Calculated properties

Compound & Case & Theory & Remark & Maximum zone-center phonon frequency (no LO-TO splitting) [cm-1] & observed \\
\hline
zinc-blende HgSe & (001) plane strained biaxially by +1.5% & PBEsol & without LO-TO splitting & 125 & unstrained HgSe (F-43m): highest zone-centre phonon = 133 cm⁻¹ (90 K, Raman scattering) \\